With DFT-PBEsol, we obtain for CsNbWO6 in Imma an a of 7.318 angstrom, a b of 7.376 angstrom, a cell length c of 10.42 angstrom, a density of 5.973 g/cm3, a mean nearest-neighbor separation of 2.064 angstrom and a shortest Cs nearest-neighbour distance of 3.210 angstrom. With DFT-PBEsol, we obtain for Fe4PtPdNi2 in Pmm2 (-1.5% (100) biaxial strain) an a of 3.678 angstrom, a b of 3.600 angstrom, a cell length c of 7.235 angstrom, a density of 11.13 g/cm3, a mean nearest-neighbor separation of 2.538 angstrom and a shortest Ni nearest-neighbour distance of 2.525 angstrom. Calculations on Hf2ZrNb3N6 in P3m1 (+1% (0001) biaxial strain) with DFT (LDA) yield an a of 3.163 angstrom, a cell length c of 15.12 angstrom, a density of 10.28 g/cm3, a mean nearest-neighbor separation of 2.207 angstrom, a shortest Hf nearest-neighbour distance of 2.207 angstrom and a maximum first-shell Hf–neighbour separation r_max of 2.226 angstrom. Calculations on Hf4SO7 in P1 (+1% uniaxial strain along [010]) with DFT (LDA) yield an a of 5.094 angstrom, a b of 5.199 angstrom, a cell length c of 5.301 angstrom, a density of 10.30 g/cm3, a mean nearest-neighbor separation of 2.089 angstrom and a shortest Hf nearest-neighbour distance of 1.994 angstrom. With DFT-PBE, we obtain for Ga3AlAs2Sb2 in Pmm2 an a of 4.236 angstrom, a b of 4.242 angstrom, a cell length c of 11.96 angstrom, a density of 4.864 g/cm3 and a mean nearest-neighbor separation of 2.563 angstrom. Calculations on Hf2ZrTiN4 in P2/m with DFT-PBE yield an a of 5.500 angstrom, a b of 3.185 angstrom, a cell length c of 5.503 angstrom, a density of 10.09 g/cm3, a mean nearest-neighbor separation of 2.234 angstrom and a conventional unit cell angle β of 109.6 deg. With DFT (r2SCAN), we obtain for Zr3NbC4 in R-3m an a of 3.287 angstrom, a cell length c of 32.26 angstrom, a density of 6.844 g/cm3, a mean nearest-neighbor separation of 2.312 angstrom, a shortest C nearest-neighbour distance of 2.275 angstrom and a maximum first-shell C–neighbour separation r_max of 2.354 angstrom. With DFT-PBEsol, we obtain for W2MoN3 in P-6m2 (-1% (0001) biaxial strain) an a of 2.816 angstrom, a cell length c of 8.646 angstrom, a density of 14.14 g/cm3, a mean nearest-neighbor separation of 2.151 angstrom, a shortest W nearest-neighbour distance of 2.129 angstrom and a maximum first-shell W–neighbour separation r_max of 2.173 angstrom. With PBE+U, we obtain for LiScMn2O4 in P4/nmm an a of 7.701 angstrom and a cell length c of 3.278 angstrom. Calculations on W4S3Se5 in P3m1 (-2% (0001) biaxial strain) with r²SCAN+D3(BJ) yield an a of 3.183 angstrom, a cell length c of 25.87 angstrom, a density of 8.973 g/cm3, a mean nearest-neighbor separation of 2.467 angstrom, a shortest S nearest-neighbour distance of 2.401 angstrom and a maximum first-shell S–neighbour separation r_max of 2.408 angstrom. In the lab, Y2CuO4 (I4/mmm) shows a = 3.86, c = 11.72 Å (powder, X-ray diffraction). With DFT-PBEsol, we obtain for Y2CuO4 in I4/mmm an a of 3.825 angstrom, a cell length c of 11.55 angstrom, a density of 5.998 g/cm3 and a mean nearest-neighbor separation of 2.092 angstrom. With DFT-PBEsol, we obtain for Pb2HfTiO6 in Pmm2 (+1% (001) biaxial strain) an a of 4.053 angstrom, a b of 8.010 angstrom, a cell length c of 4.162 angstrom, a density of 9.055 g/cm3, a mean nearest-neighbor separation of 2.043 angstrom and a shortest O nearest-neighbour distance of 1.763 angstrom. With DFT (LDA), we obtain for Hg7SeSTe5 in Cm (+1.5% biaxial strain in the (001) plane) an a of 19.63 angstrom, a b of 4.543 angstrom, a cell length c of 10.84 angstrom, a density of 8.010 g/cm3, a mean nearest-neighbor separation of 2.698 angstrom and a shortest Te nearest-neighbour distance of 2.779 angstrom. With r²SCAN+D3(BJ), we obtain for HfSnTe3S in Pm an a of 6.624 angstrom, a b of 3.859 angstrom, a cell length c of 7.197 angstrom, a density of 6.429 g/cm3, a mean nearest-neighbor separation of 2.719 angstrom and a conventional unit cell angle β of 91.15 deg. With PBE+U, we obtain for Eu2Cu12Zn3Ga2 in R-3m an a of 8.886 angstrom and a cell length c of 12.78 angstrom. In experiments on unstrained Cu2FeGeS4 (tetragonal, I-42m), a = 5.33 Å and the density is 4.25 g/cm³ (experimental density). Calculations on Cu2FeGeS4 in I-42m (+1.6% uniaxial strain along [001]) with DFT-PBE (remark: not the ground state) yield an a of 5.303 angstrom, a cell length c of 10.74 angstrom, a density of 4.222 g/cm3, a mean nearest-neighbor separation of 2.303 angstrom, a shortest Fe nearest-neighbour distance of 2.301 angstrom and a maximum first-shell Fe–neighbour separation r_max of 2.301 angstrom. With DFT-PBE, we obtain for ScAlGa6O12 in P1 (+1.5% biaxial strain in the (001) plane) an a of 6.303 angstrom, a b of 6.483 angstrom, a cell length c of 6.649 angstrom, a density of 5.009 g/cm3, a mean nearest-neighbor separation of 1.888 angstrom and a shortest Ga nearest-neighbour distance of 1.859 angstrom. Calculations on Pb2HgSe3 in Immm with DFT-PBE yield an a of 4.293 angstrom, a b of 6.184 angstrom, a cell length c of 12.75 angstrom, a density of 8.355 g/cm3 and a mean nearest-neighbor separation of 2.966 angstrom. Calculations on SrMnOF4 in Fdd2 with PBE+U yield an a of 8.007 angstrom, a b of 26.24 angstrom and a cell length c of 7.287 angstrom. Experimentally, BaTiO3 (Amm2) has a = 3.99, b = 5.669, c = 5.682 Å (diffraction, on the paper's own axes). Experimentally, unstrained BaTiO3 (phase not stated) has a density of 6.02 g/cm³ (with 0.45 wt% Fe2O3). Calculations on BaTiO3 in Amm2 (+1% biaxial strain in the (100) plane) with DFT-PBEsol yield an a of 3.935 angstrom, a b of 5.741 angstrom, a cell length c of 5.764 angstrom, a density of 5.948 g/cm3, a mean nearest-neighbor separation of 2.063 angstrom and a shortest O nearest-neighbour distance of 1.857 angstrom. With PBE+U, we obtain for In6Mn2PtO8 in Fm-3m an a of 10.32 angstrom. With DFT-PBEsol, we obtain for Sr3Ti2SnO9 in P4/mmm an a of 3.959 angstrom, a cell length c of 11.84 angstrom, a density of 5.560 g/cm3, a mean nearest-neighbor separation of 2.116 angstrom, a shortest O nearest-neighbour distance of 1.920 angstrom and a maximum first-shell O–neighbour separation r_max of 2.066 angstrom. Calculations on Ba2TiPbO6 in P4/mmm (pressurized to 4 GPa) with DFT-PBEsol yield an a of 4.113 angstrom, a cell length c of 8.175 angstrom, a density of 7.515 g/cm3 and a mean nearest-neighbor separation of 2.164 angstrom. Calculations on In6AsSb5 in P3m1 (+3% biaxial strain in the (0001) plane) with DFT (r2SCAN) yield an a of 4.726 angstrom, a cell length c of 22.07 angstrom, a density of 5.340 g/cm3, a mean nearest-neighbor separation of 2.810 angstrom, a shortest Sb nearest-neighbour distance of 2.839 angstrom and a maximum first-shell Sb–neighbour separation r_max of 2.874 angstrom. With DFT-PBE, we obtain for Cr5Te8 in P-3m1 (-2% (0001) biaxial strain) an a of 7.734 angstrom, a cell length c of 6.321 angstrom, a density of 6.495 g/cm3, a mean nearest-neighbor separation of 2.722 angstrom, a shortest Cr nearest-neighbour distance of 2.707 angstrom and a maximum first-shell Cr–neighbour separation r_max of 3.161 angstrom. Calculations on PtVCSn in P3m1 (pressurized to 12 GPa) with DFT-PBE yield an a of 3.194 angstrom, a cell length c of 14.21 angstrom, a density of 9.963 g/cm3, a mean nearest-neighbor separation of 2.144 angstrom and a mean radius of the first coordination shell around the vanadium site of 1.922 angstrom. With DFT-PBEsol, we obtain for PbSiGe2 in R3m (-2% uniaxial strain along [1-100]) an a of 4.108 angstrom, a cell length c of 20.89 angstrom, a density of 6.128 g/cm3, a mean nearest-neighbor separation of 2.471 angstrom, a shortest Ge nearest-neighbour distance of 2.382 angstrom and a maximum first-shell Ge–neighbour separation r_max of 2.736 angstrom. As measured, unstrained Cd4HgS5 (phase not stated) has a density of 5.492 g/cm³ (orthorhombic, X-ray density from lattice parameters). Calculations on Cd4HgS5 in P3m1 (-0.8% axial strain in the [0001] direction) with DFT-PBEsol yield an a of 4.149 angstrom, a cell length c of 33.39 angstrom, a density of 5.407 g/cm3, a mean nearest-neighbor separation of 2.527 angstrom, a shortest Hg nearest-neighbour distance of 2.539 angstrom and a maximum first-shell Hg–neighbour separation r_max of 2.547 angstrom. With DFT-PBEsol, we obtain for GeTiN2 in R-3m (at 15 GPa) an a of 2.848 angstrom, a cell length c of 15.58 angstrom, a density of 6.762 g/cm3, a mean nearest-neighbor separation of 2.069 angstrom and a mean distance d_avg of the 6 nearest atoms from the Ge site of 2.043 angstrom. With DFT-PBE, we obtain for a sheet of WMoO6 an a of 3.750 angstrom, a b of 3.785 angstrom, a mean nearest-neighbor separation of 1.811 angstrom and a separation of the outermost nuclei along the surface normal of 6.481 angstrom. As measured, CuP2 (P21/c) has a = 5.8, b = 4.806, c = 7.526 Å (X-ray diffraction, on the paper's own axes) and a density of 4.2 g/cm³. With DFT-PBEsol, we obtain for copper diphosphide in P21/c an a of 5.736 angstrom, a b of 4.761 angstrom, a cell length c of 7.432 angstrom, a density of 4.454 g/cm3, a mean nearest-neighbor separation of 2.209 angstrom and a conventional unit cell angle β of 112.8 deg. With DFT-PBEsol, we obtain for NbZr3O8 in P-4m2 (pressurized to 3 GPa) an a of 3.559 angstrom, a cell length c of 10.16 angstrom, a density of 6.380 g/cm3, a mean nearest-neighbor separation of 2.067 angstrom, a shortest O nearest-neighbour distance of 2.044 angstrom and a maximum first-shell O–neighbour separation r_max of 2.574 angstrom.